Computed values

crystal & symmetry & system & theory & remark & result & expt. \\
\hline
rutile tin dioxide & P42/mnm, tetragonal & - & HSE06@PBE & - & calculated direct gap E_g,dir 2.696 eV & band gap 3.6 eV (tetragonal) \\
2H-silicon & - & +1% uniaxial strain along [11-20] & r2SCAN meta-GGA & - & mean ε_trans -0.179 % & - \\
Lu3InP & Pm-3m & - & GGA-PBEsol & - & bulk modulus B 72 GPa & - \\
C15 LaRu2 & Fd-3m & - & SCAN & - & electronic density of states near the Fermi level (within about 0.2 eV) 1.165 states/eV per atom & - \\
GaBNP & P3m1, trigonal & +2.4% biaxial strain in the (0001) plane & GGA-PBE & - & cell volume per atom 13 Å³/atom & - \\
fluorite-type SrCl2 & Fm-3m & at 1.5 GPa & PET-OMat-S (machine-learned potential) & - & average κ_L at 300 K 2.953 W/m-K; orientation-averaged phonon thermal conductivity at 300 K for isotopically pure material 2.975 W/m-K & SrCl2 (Fm-3m) at ambient pressure: thermal conductivity 2.3 W/(m K) (300 K) \\
rorisite (CaFCl) & - & - & PBE0@PBE & - & calculated band gap E_g 8.1 eV & - \\
rock-salt strontium telluride & - & +2.4% biaxial strain in the (110) plane, other dimensions held & GLLB-SC & doubtful & electron effective mass 0.38 m_e & - \\
D022 titanium trialuminide & - & +0.75% biaxial strain in the (001) plane & DFT-LDA & without LO-TO splitting & top zone-centre optical mode 343 cm⁻¹ & - \\
HfRhCoAl & P4mm & on the lattice of TiRhCoAl & GGA-PBEsol & - & electron-phonon resistivity at 300 K 25 μΩ·cm & - \\
ordered ZnTe0.5Se0.5 & P-4m2, tetragonal & - & GGA-PBE & - & mixing enthalpy with respect to F-43m ZnSe and F-43m ZnTe 22.70 meV atom⁻¹ & - \\
hcp hafnium & P63/mmc, hexagonal & - & GGA-PBEsol & without LO-TO splitting & top zone-centre optical mode 105 cm⁻¹ & - \\
LaAg & Pm-3m & on the lattice of ScAg & PET-MAD-S 1.6 (machine-learned potential) & without LO-TO splitting & top zone-centre optical mode 169 cm⁻¹ & - \\
TaHfC2 & P4/mmm, tetragonal & on the lattice of TaNbC2 & GGA-PBEsol & - & electronic density of states near the Fermi level (within about 0.2 eV) 0.258 states/eV per atom; mean magnitude of the group velocity on the Fermi surface 8.130 10⁵ m/s; ħω_p (directional average) 6.773 eV; unscreened plasma energy in the basal plane 6.657 eV; Drude plasma frequency for light polarized along c 6.998 eV; mean ρ_0 × λ over crystal directions 9.346 10⁻¹⁶ Ω m² & - \\
TiCu & Pnma, orthorhombic & - & PET-OMAD-S (machine-learned potential) & - & cell volume per atom 14 Å³/atom & TiCu (P4/mmm): volume 14.08 Å³/atom (diffraction) \\
ordered AlSe0.5S0.5 & R3m, rhombohedral & - & DFT-LDA & without LO-TO splitting & top zone-centre optical mode 481 cm⁻¹ & - \\
Ca4SO3 & Pm-3m & - & GGA-PBEsol & - & harmonic average of the effective mass of holes over crystal directions 0.681 m_e; modulus of rigidity (Hill average) 63.31 GPa; Young's modulus (Voigt–Reuss–Hill average) 153.7 GPa; ω_max(Γ) of the simulation cell 450.9 cm⁻¹; ν_H 0.214; longitudinal wave speed c_L in a polycrystal 7.496 km/s & - \\
Hf2WCN2 & P3m1, trigonal & on the lattice of Nb2WCN2 & GGA-PBEsol & - & phonon contribution to the basal-plane electrical resistivity at 300 K 25.94 μΩ·cm; c-axis electron-phonon resistivity at 300 K 102.8 μΩ·cm; λ_ep 0.541; electron mean free path λ (300 K) 3.660 nm & - \\
rock-salt strontium oxide & - & at 12 GPa & GGA-PBEsol & - & calculated direct gap E_g,dir 3.045 eV & SrO (NaCl type, Fm-3m) at ambient pressure: smallest direct gap 5.79 eV (single crystal, 2 K, direct gap at X point) \\
fcc calcium & Fm-3m, cubic & at 1.5 GPa & GGA-PBEsol & - & bulk modulus B 22 GPa & Ca (Fm-3m) at ambient pressure: bulk modulus 17.2 GPa \\
hawleyite (cadmium sulphide) & - & - & GGA-PBE & - & cell volume per atom 27 Å³/atom & volume 24.81 Å³/atom (diffraction) \\
chalcopyrite CuGaTe2 & I-42d & - & GGA-PBEsol & - & enthalpy of formation -0.2 eV per atom & formation enthalpy -0.4358 eV/atom \\
KYTe2 & R-3m & - & DFT-LDA & - & electron effective mass 0.43 m_e & - \\
Ta2CuAl & P4/mmm, tetragonal & - & r2SCAN meta-GGA & - & calculated band gap E_g 0.0 eV & - \\